{"formula": "AlIn2PSb2 (010)", "sg": "Cm, monoclinic", "case": "8.8 Å slab", "xc": "HSE06", "electron affinity (EA) [eV]": 3.73}
{"formula": "Si2GeSn (11-20)", "sg": "R3m, rhombohedral", "case": "hydrogen-terminated film, 6.2 Å thick", "xc": "GGA-PBE", "electron affinity (EA) [eV]": 3.36}
{"formula": "MgO (001)", "case": "12.7 Å slab", "xc": "GGA-PBE", "electron affinity (EA) [eV]": 1.63, "experiment": "MgO (Fm-3m): electron affinity = 0.85 eV"}
{"formula": "bromargyrite (AgBr)", "case": "(001) slab, 5.8 Å slab", "xc": "HSE06@PBE", "electron affinity (EA) [eV]": 4.16, "experiment": "AgBr (Fm-3m): electron affinity = 3.5 eV (p-type)"}
{"formula": "3C-SiC", "sg": "F-43m", "case": "(110) surface, 15.4 Å film, hydrogen-capped", "xc": "GGA-PBEsol", "electron affinity (EA) [eV]": 3.50}
{"formula": "InSbTe3", "case": "2D form", "xc": "GGA-PBEsol", "remark": "doubtful", "electron affinity (EA) [eV]": 4.96}
{"formula": "AlBN2 (010)", "sg": "Pmc21, orthorhombic", "case": "20.1 Å slab", "xc": "HSE06", "electron affinity (EA) [eV]": 2.88}
{"formula": "ZnCdTe2 (11-20)", "sg": "R3m, rhombohedral", "case": "4.5 Å slab", "xc": "GGA-PBE", "electron affinity (EA) [eV]": 3.34}
{"formula": "In2Sc3N5 (010)", "sg": "Immm, orthorhombic", "case": "9.2 Å slab", "xc": "GGA-PBE", "electron affinity (EA) [eV]": 2.73}
{"formula": "Mg3NP (100)", "sg": "Pnma, orthorhombic", "case": "8.9 Å slab", "xc": "LDA", "electron affinity (EA) [eV]": 2.20}
{"formula": "AlSb (110)", "case": "15.4 Å slab", "xc": "HSE06", "electron affinity (EA) [eV]": 4.03, "experiment": "electron affinity = 3.6 eV ((110) face, photoelectric threshold minus the band gap)"}
{"formula": "AgNO2", "sg": "Imm2, orthorhombic", "case": "2D form, 3-layer-thick film", "xc": "rVV10", "electron affinity (EA) [eV]": 5.77}
{"formula": "γ-InSe", "sg": "R3m", "case": "sheet, 2 layers", "xc": "LDA", "electron affinity (EA) [eV]": 5.01, "experiment": "InSe (layered, R3m): electron affinity = 4.45 eV (few layers)"}
{"formula": "cubic BN (110)", "case": "8.9 Å slab", "xc": "RPBE", "electron affinity (EA) [eV]": 4.15, "experiment": "BN (cubic, F-43m): electron affinity = -0.3 eV"}
{"formula": "xenotime YPO4 (110)", "sg": "I41/amd, tetragonal", "case": "7.3 Å slab", "xc": "GGA-PBEsol", "electron affinity (EA) [eV]": 2.63}
{"formula": "pyrite-type SnO2", "sg": "Pa-3", "case": "(001) surface, 5.1 Å film", "xc": "RPBE", "electron affinity (EA) [eV]": 5.95, "experiment": "SnO2 (P42/mnm): electron affinity = 5 eV"}